At the DFT (r2SCAN) level, BaSeBr (Immm, orthorhombic) (uniaxial strain ∥ [010]: -4.5%, transverse dimensions constant) (remark: without LO-TO splitting) shows a highest Γ-point phonon frequency of 270 cm⁻¹.
At the DFT-PBEsol level, Ga2PSb (R3m) (on the lattice of In2PSb) (remark: without LO-TO splitting) shows a highest Γ-point phonon frequency of 276 cm⁻¹.
According to SevenNet-l3i5 (machine-learned potential), Cd₃S₂Se (Cmc2₁, orthorhombic) (remark: without LO-TO splitting) has a highest Γ-point phonon frequency of 262 cm⁻¹.
At the DFT (LDA) level, Ag3VTe4 (P-43m) (remark: without LO-TO splitting) shows a highest Γ-point phonon frequency of 259 cm⁻¹.
At the DFT (r2SCAN) level, VRu₂ intermetallic (Immm, orthorhombic) (remark: without LO-TO splitting) shows a highest Γ-point phonon frequency of 237 cm⁻¹.
According to hybrid DFT (HSE06), YScCu₂Ga₂ intermetallic (P-3m1, trigonal) (at p = 6 GPa) (remark: without LO-TO splitting) has a highest Γ-point phonon frequency of 257 cm⁻¹.
According to PET-OMat-S (machine-learned potential), ZnYSn₂ intermetallic (I4/mmm, tetragonal) (remark: without LO-TO splitting) has a highest Γ-point phonon frequency of 175 cm⁻¹.
According to HISS, CdO (Fm-3m) (-0.8% biaxial strain in the (001) plane) (remark: without LO-TO splitting) has a highest Γ-point phonon frequency of 281 cm⁻¹. In experiments on unstrained CdO (rocksalt, Fm-3m), the highest zone-centre phonon is 262 cm⁻¹ (infrared measurements).
According to DFT (LDA), the gold gallium sulfide AuGaS₂ (R-3m, rhombohedral) (remark: without LO-TO splitting) has a highest Γ-point phonon frequency of 455 cm⁻¹.
At the MACE-MPA-0 (machine-learned potential) level, In₄NAs₃ (P3m1, trigonal) (remark: without LO-TO splitting) shows a highest Γ-point phonon frequency of 502 cm⁻¹.
According to DFT-PBEsol, Hg₂GeTe₄ (I-4, tetragonal) (remark: without LO-TO splitting) has a highest Γ-point phonon frequency of 226 cm⁻¹.
According to DFT-PBEsol, TiNi₅ intermetallic (Cmmm, orthorhombic) (remark: without LO-TO splitting) has a highest Γ-point phonon frequency of 282 cm⁻¹.
At the DFT (r2SCAN) level, LaAlSeS (Pm, monoclinic) (biaxially strained by +0.8% in the (001) plane) (remark: without LO-TO splitting) shows a highest Γ-point phonon frequency of 325 cm⁻¹.
At the PET-OMat-S (machine-learned potential) level, SrCoO₆Br (P312, trigonal) (remark: without LO-TO splitting) shows a highest Γ-point phonon frequency of 666 cm⁻¹.
According to DFT (r2SCAN), MgHf2Ti (P4/mmm) (remark: without LO-TO splitting) has a highest Γ-point phonon frequency of 241 cm⁻¹.
According to PET-OMat-S (machine-learned potential), the hafnium titanium nitride HfTi₂N₂ (Immm, orthorhombic) (at p = 5 GPa) (remark: without LO-TO splitting) has a highest Γ-point phonon frequency of 610 cm⁻¹.
At the DFT (r2SCAN) level, the scandium indium gallium sulfide Sc₆InGa₂S₃ (C2/m, monoclinic) (remark: without LO-TO splitting) shows a highest Γ-point phonon frequency of 358 cm⁻¹.
According to DFT (r2SCAN), Rb₃At₂IBr₃Cl₃ (Cm, monoclinic) (remark: without LO-TO splitting) has a highest Γ-point phonon frequency of 232 cm⁻¹.
At the PET-MAD-S 1.6 (machine-learned potential) level, kesterite silver zinc tin sulfide (remark: without LO-TO splitting) shows a highest Γ-point phonon frequency of 324 cm⁻¹.
According to PET-OMat-S (machine-learned potential), La2GaZn2Ge (P-6m2) (remark: without LO-TO splitting) has a highest Γ-point phonon frequency of 223 cm⁻¹.
According to DFT (r2SCAN), CsKAg2ZrS4 (P2) (remark: without LO-TO splitting) has a highest Γ-point phonon frequency of 371 cm⁻¹.
According to DFT-PBEsol, SnSi2Ge3 (Cm) (+1% biaxial strain in the (001) plane) (remark: without LO-TO splitting) has a highest Γ-point phonon frequency of 445 cm⁻¹.
At the MACE-MPA-0 (machine-learned potential) level, C40 CrSi2 (P6222) (+3% uniaxial strain along [11-20]) (remark: without LO-TO splitting) shows a highest Γ-point phonon frequency of 417 cm⁻¹. Measurements on CrSi2 (P6222) find a highest zone-centre phonon of 456 cm⁻¹ (the highest Raman-active mode, at 295 K, by Raman spectroscopy, on a single crystal).
According to DFT-PBEsol, tetragonal AGS (biaxially strained by -1.5% in the (001) plane) (remark: without LO-TO splitting) has a highest Γ-point phonon frequency of 357 cm⁻¹. In experiments on unstrained AgGaS2 (I-42d), the highest zone-centre phonon is 368 cm⁻¹ (a transverse E mode).
According to hybrid DFT (HSE06), CdNi₂Ga intermetallic (P4/mmm, tetragonal) (remark: without LO-TO splitting) has a highest Γ-point phonon frequency of 221 cm⁻¹.
At the PET-OMAD-S (machine-learned potential) level, In3Ga2AlSb6 (C222) (remark: without LO-TO splitting) shows a highest Γ-point phonon frequency of 296 cm⁻¹.
At the DFT-PBEsol level, SnO₂ (stannic oxide) (Pbca, orthorhombic) (biaxially strained by +0.5% in the (001) plane) (remark: without LO-TO splitting) shows a highest Γ-point phonon frequency of 699 cm⁻¹. In experiments on unstrained SnO2 (rutile, P42/mnm), the highest zone-centre phonon is 782 cm⁻¹ (single crystal, B2g).
At the DFT (r2SCAN) level, ordered In₀.₂₅Ga₀.₇₅As₀.₅Sb₀.₅ (R3m, rhombohedral) (remark: without LO-TO splitting) shows a highest Γ-point phonon frequency of 254 cm⁻¹.
At the rVV10 level, ordered In₀.₂₅Al₀.₇₅Se (P6₃mc, hexagonal) (at p = 1.5 GPa) (remark: without LO-TO splitting) shows a highest Γ-point phonon frequency of 445 cm⁻¹.
According to PET-OMAD-S (machine-learned potential), ordered WSi₀.₇₅Ge₁.₂₅ (Imm2, orthorhombic) (remark: without LO-TO splitting) has a highest Γ-point phonon frequency of 354 cm⁻¹.
At the MACE-MPA-0 (machine-learned potential) level, Zr₃AgZn₂ intermetallic (P4/mmm, tetragonal) (remark: without LO-TO splitting) shows a highest Γ-point phonon frequency of 177 cm⁻¹.
According to DFT (r2SCAN), AgTaO₃ (silver tantalate) (C2/m, monoclinic) (remark: without LO-TO splitting) has a highest Γ-point phonon frequency of 927 cm⁻¹.